DFT results

crystal & space group & method & estimated Ce³⁺ 5d→4f emission energy [eV] \\
\hline
YF3 & P63/m, #176 & an estimate of Ce³⁺'s light (PBEsol ΔSCF and a learned potential's force constants, scaled to measurement) & 5.15 \\